First-principles data

Formula  Space group  System  expt.  Theory  Remark  Result
HfTa2Mo2C5  C2/m, monoclinic  [100]–[010] shear strain: +3%  -  GGA-PBE  -  mean density of states in a window of roughly ±0.2 eV centred on E_F 0.308 states/eV per atom; total energy per atom referenced to zero strain 7.653 meV atom⁻¹; σ_shear 7.334 GPa
InN  -  (11-20) in-plane biaxial strain of -1%  InN (F-43m): highest zone-centre phonon = 457 cm⁻¹ (film, Raman scattering)  PW91  without LO-TO splitting  highest phonon wavenumber at q = 0 (without LO–TO splitting) 535 cm-1
Mo2SSe3  P-3m1  +0.75% biaxial strain in the (0001) plane  -  r2SCAN+D3(BJ)  -  volume 20.0 Å³/atom
Ba2ZrTiO6  P4/mmm  -3% biaxial strain in the (110) plane  -  GGA-PBE  -  total energy per atom referenced to zero strain 28.42 meV atom⁻¹; mean in-plane stress σ_∥ (positive = tensile) -11.25 GPa
MoB4  Immm, orthorhombic  +2% biaxial (001) strain at constant perpendicular cell length  -  r²SCAN  -  mean density of states in a window of roughly ±0.2 eV centred on E_F 0.086 states/eV per atom
B2AsSb  P-4m2  -1% biaxial strain in the (001) plane  -  LDA  -  total energy per atom referenced to zero strain 2.609 meV atom⁻¹; mean in-plane stress σ_∥ (positive = tensile) -2.711 GPa
MgLu2O4  I4/mmm  -  -  GGA-PBEsol  doubtful  hole effective mass (harmonic mean over directions) 1.313 m0
AlTa  P3m1, trigonal  at the lattice parameters of AlW  -  r²SCAN  -  nearest-neighbor distance averaged over all atoms 2.760 Å; ⟨d_NN⟩ (Ta site, 12-fold coordination) 2.832 Å
Ti4VCrC4  C2/m, monoclinic  (001) in-plane biaxial strain of -1.2%  -  SevenNet-0 (machine-learned potential)  -  total energy per atom referenced to zero strain 3.963 meV atom⁻¹; mean in-plane stress σ_∥ (positive = tensile) -4.699 GPa
Nb2O5  I4/mmm, tetragonal  -  Nb2O5 (U3O8 type): band gap = 3.3 eV  HSE06@PBE  -  computed VBM–CBM gap 2.90 eV
wurtzite BeO  -  uniaxial strain ε = +1% along [11-20]  unstrained BeO (P63mc): volume = 6.90 Å³/atom (diffraction)  Tersoff (force field)  -  volume 7.5 Å³/atom
In2PSb  C222, orthorhombic  at the lattice parameters of In2AsSb  -  LDA+SOC  -  mean density of states in a window of roughly ±0.2 eV centred on E_F 0.456 states/eV per atom; mean carrier speed at the Fermi energy 8.436 10⁵ m/s
TiWN2  P-6m2, hexagonal  -  -  r²SCAN  -  mean carrier speed at the Fermi energy 2.452 10⁵ m/s
YbZrWO6  P4mm, tetragonal  -  -  GGA-PBEsol  4f levels left out  mean density of states in a window of roughly ±0.2 eV centred on E_F 0.684 states/eV per atom
WMoO4  Cm, monoclinic  P = 3 GPa  -  PET-OMat-S+D3(BJ) (machine-learned potential)  -  volume 11.2 Å³/atom
La5Mn4AuAl15  I4mm, tetragonal  -  -  GGA-PBE  -  total magnetic moment per atom 0.56 μB per atom